DFT results

- Y2Se3 (space group C2/m): HSE lowest optical-branch frequency at the BZ center (negative for an imaginary mode) 75.78 1/cm
- Ni2AuIn3 (space group Cmmm): GGA-PBEsol electrical resistivity at 300 K 11.7 μΩ-cm
- β-Cu2HgI4: TM atomic volume 31.7 Å^3/atom [measured: volume = 32.45 Å³/atom (diffraction)]
- Ti3Pd5 (space group P4/mmm): MEAM (force field) atomic volume 15.2 Å^3/atom
- MgCdZn4Se2Te4 (space group C222), applied [100]–[010] shear of +3.6%: mBJ computed VBM–CBM gap 2.22 eV
- NbMo3Ru4 (space group P-6m2): HSE computed VBM–CBM gap 0.00 eV
- W2Si (space group P-3m1), using the W2Al cell parameters: LDA density of states within about 0.2 eV of the Fermi energy 0.654 states/eV per atom, avg. Fermi velocity vF 6.287 10⁵ m/s
- In2Al2P3N (space group Pmm2): PET-OMat-S+D3(BJ) (machine-learned potential) atomic volume 19.8 Å^3/atom
- Ni4SnSiO8 (space group F-43m), at 2 GPa: r²SCAN+rVV10 magnetic moment 0.57 μB per atom
- In3Ga2P3Sb2 (space group R3m), ε_[1-100] = +3%, uniaxial: r²SCAN ⟨ε⊥⟩ -0.793 %
- WAlB MAB phase: r²SCAN dimensionless electron–phonon coupling λel-ph 0.250, electronic MFP λe (T = 300 K) 12.53 nm
- Hf4Ge4SeS3 (space group I4mm): GGA-PBEsol bulk elastic modulus 133 GPa
- InAl6P6As (space group R3m): r²SCAN (remark: without LO-TO splitting) highest-frequency Γ mode without LO–TO splitting 483 1/cm
- HfZr2Ru3 (space group P4/mmm), -4.5% uniaxial strain along [001], other dimensions held: OFR2 computed VBM–CBM gap 0.00 eV
- Ag2Ga2TeS3 (space group C2): LDA electron effective mass 0.09 m₀
- MgZr3Au2NiAl2 (space group Amm2): r²SCAN electrical resistivity at 300 K 81.2 μΩ-cm
- AlSb (space group P42/mnm), ε_[110] = -1.5%, uniaxial: r²SCAN ⟨ε⊥⟩ 0.460 %
- PbSc2HfO6 (space group R3): GGA-PBEsol bulk elastic modulus 152 GPa
- SiSn (space group P-6m2), +0.8% biaxial strain in the (0001) plane: GGA-PBEsol elastic strain energy 1.469 meV atom⁻¹, mean biaxial stress (tension positive) 1.140 GPa
- Pb3SnS4 (space group R-3m), at 2 GPa: GGA-PBEsol lowest optical-branch frequency at the BZ center (negative for an imaginary mode) 43.60 1/cm
- CuAl (space group Pmma): PET-OMAD-S (machine-learned potential) G_Hill 39.36 GPa, modulus of elasticity (Hill average) 106.1 GPa, highest zone-center phonon frequency of the computed cell 317.0 1/cm, Hill-averaged Poisson ratio 0.348, aggregate compressional wave velocity VP 5.397 km s⁻¹, transverse elastic wave velocity in the polycrystal 2.604 km s⁻¹ [measured: CuAl (body-centred orthorhombic): Young's modulus = 138 GPa]
- Ti2AlCu (space group P4/mmm), using the Ti2AlAg cell parameters: HSE12 (remark: without LO-TO splitting) highest-frequency Γ mode without LO–TO splitting 331 1/cm
- Zr2Ni2Sn (space group Cmmm): SevenNet-l3i5 (machine-learned potential) (remark: without LO-TO splitting) highest-frequency Γ mode without LO–TO splitting 227 1/cm
- Zr2TiS3H3Cl3 (space group Cm): DD-r²SCANH computed direct band gap 2.749 eV